Computed values

hexagonal Ta₂VFe₃ (space group P6₃/mmc); PBEsol; formation enthalpy: -0.27 eV per atom
tetragonal TaFePt₂ (space group I4/mmm), parallel spins; TM; computed VBM–CBM gap: 0.00 eV
Ca5Ga4Sn (space group P4/mmm); HSE06; formation enthalpy: -0.44 eV per atom
rhombohedral Zr₂Ti₅C₃N₄ (space group R3m); SCAN; density of electronic states g(E) within roughly 0.4 eV on either side of the Fermi level: 0.305 states/eV per atom
orthorhombic Au₃Cu (space group Pmmn); PBEsol; bulk modulus B0: 172 GPa
triclinic C₁₈H₂₂P₂O₄ (space group P-1); HSE06+D3; computed VBM–CBM gap: 4.14 eV
PtSbSe (space group Pmn21); WC (remark: doubtful: it includes the strain energy of another functional's geometry); formation enthalpy: -0.43 eV per atom
hexagonal Zr₆CrAs₂ (space group P-62m), pressure: 10 GPa; PBEsol+DMFT; computed VBM–CBM gap: 0.00 eV
orthorhombic Fe₃CoPtNi₇ (space group Pmmm), (001)-plane biaxial strain: +1%; rMS-RPBEl; net magnetization: 1.33 μB per atom
monoclinic Cr₂TiTe₂Se₂ (space group Cm), [100] axis strained uniaxially by -1.5%; r2SCAN; computed VBM–CBM gap: 0.00 eV
trigonal Nb₂CSe₂ (space group P-3m1); HSE06+D3(BJ); formation enthalpy: -0.94 eV per atom
cubic Ti₆InSn (space group Pm-3); PBEsol; mean atomic volume: 17.4 Å³/atom
cubic MgCoIrSn (space group F-43m), (110)-plane biaxial strain: -1.5%; PBEsol; density of electronic states g(E) within roughly 0.2 eV on either side of the Fermi level: 0.461 states/eV per atom; ⟨vF⟩: 3.892 10⁵ m/s; spin polarisation near the Fermi level: 38.84 %; highest spin magnetic moment among all atomic sites: 0.335 μB; E(ε) − E(0): 6.405 meV/atom; average in-plane stress (σxx + σyy)/2 (tensile > 0): -4.776 GPa
tetragonal AgNbWO₆ (space group P-42₁m); GW (G0W0@r²SCAN); photon energy at which the absorption coefficient reaches 10 μm⁻¹: 4.454 eV; optical reflectance for 589 nm light: 15.61 %; index of refraction n for 589 nm light: 2.306; imaginary refractive index (589 nm): 0.000; index of refraction n for 193 nm light: 2.240; imaginary refractive index (193 nm): 1.241
trigonal Mg₃Zn₃S₄Se₂ (space group P3m1); PET-MAD-S 1.6 (machine-learned potential); mean atomic volume: 22.2 Å³/atom
tetragonal V₅Pt₃ (space group P-4m2); PBEsol; formation enthalpy: -0.45 eV per atom
orthorhombic Y₂CuGe₆ (space group Amm2), [010] axis strained uniaxially by +1%; r2SCAN; a-axis length: 4.081 Å; cell length b: 4.044 Å; unit-cell edge length c: 21.29 Å; mass density: 6.401 g cm⁻³; average distance from each atom to its closest neighbor: 2.548 Å; minimum distance from Ge to its nearest neighbors: 2.313 Å [lab value: Y2CuGe6 (Amm2): a = 4.107, b = 3.995, c = 20.937 Å (polycrystal, powder X-ray diffraction, on the paper's own axes)]
α-Sr₂VO₄; r²SCAN+SOC; density of electronic states g(E) within roughly 0.2 eV on either side of the Fermi level: 0.283 states/eV per atom; highest spin magnetic moment among all atomic sites: 0.995 μB; largest single-atom μ_orb (magnitude): 0.025 μB
cubic VGa₁₂ (space group Im-3); TM; density of electronic states g(E) within roughly 0.4 eV on either side of the Fermi level: 0.452 states/eV per atom; spin polarisation near the Fermi level: -7.91 %; highest spin magnetic moment among all atomic sites: 0.687 μB
Zr4RuPd (space group P4/mmm); PET-OMat-S (machine-learned potential); lowest zone-center optical phonon frequency (negative if imaginary): 68.90 cm⁻¹
orthorhombic GeH₄ (space group Pmma); rev-vdW-DF2 (remark: doubtful); index of refraction n for 589 nm light: 1.370
Ti2SiCrC4 (space group P3m1); r2SCAN; elastic stiffness constant C13: 117.3 GPa; elastic stiffness constant C33: 305.4 GPa; elastic stiffness constant C44: 49.57 GPa; highest spin magnetic moment among all atomic sites: 1.841 μB; Poisson's ratio (Voigt–Reuss–Hill average): 0.327; polycrystalline longitudinal elastic wave velocity vl: 8.464 km/s
tetragonal ordered Ge₀.₆₂₅Si₀.₃₇₅ (space group P-4m2); PBEsol; GH: 53.64 GPa; modulus of elasticity (Hill average): 131.2 GPa; elastic stiffness constant C11: 158.7 GPa; elastic stiffness constant C12: 26.52 GPa; elastic stiffness constant C13: 52.26 GPa
tetragonal SrAuZnAs₂ (space group I-4m2); PBEsol; mean atomic volume: 21.1 Å³/atom
Ti2Co (space group I4/mmm), +2.4% uniaxial strain along [110]; HSE06; density of electronic states g(E) within roughly 0.2 eV on either side of the Fermi level: 0.532 states/eV per atom; spin polarisation near the Fermi level: 17.78 %; highest spin magnetic moment among all atomic sites: 1.684 μB; E(ε) − E(0): 5.111 meV/atom; uniaxial stress (tension positive): 4.537 GPa
SnInBiTe₄, sheet; HSE06; computed VBM–CBM gap: 0.61 eV
trigonal Cs₂MoF₆ (space group P-3m1); r2SCAN; net magnetization: 0.22 μB per atom
Ru2PdNi3GeSi2 (space group Amm2), Amm2 order with 67% unlike pairs; r2SCAN; density of electronic states g(E) within roughly 0.4 eV on either side of the Fermi level: 0.561 states/eV per atom
tetragonal Co₂PtAl₃ (space group P4/mmm); HSE06; mean atomic volume: 12.2 Å³/atom
monoclinic Nb₃W₆Mo₂ (space group C2/m); HSE06; computed VBM–CBM gap: 0.00 eV
orthorhombic Sr₄O₂TeSe (space group Amm2); PBEsol; median optical transition energy E_med: 5.352 eV
LaRu3B2 (space group P6/mmm); r2SCAN; formation enthalpy: -0.45 eV per atom